First-principles data

Formula	Space group	System	Method	Calculated minimum direct band gap [eV]	experiment
ScGaZnO₄	R3m, #160	-	optB88-vdW	2.363	-
SiC (silicon carbide)	P6₃mc, #186	P63mc (form 1) before relaxation	HSE06@PBE	4.136	SiC (cubic, F-43m): smallest direct gap = 6.0 eV (300 K)
Na₃As (sodium arsenide)	P6₃/mmc, #194	-	HSEsol	0.713	-
wurtzite ZnS	P63mc	+2% biaxial strain in the (0001) plane	WC	1.796	unstrained ZnS (P63mc): band gap = 3.87 eV
Ti3SnS8	P-4m2	-	DFT-HSE06	0.339	-
Ba₂PbTiO₆	Fm3̄m, #225	-	r2SCAN0	4.090	-
InGa4AlN6	P3m1	-3% uniaxial strain along [0001]	MS2	1.331	-
InAlPAs	Pmm2, #25	at 1 GPa	mBJ	1.792	-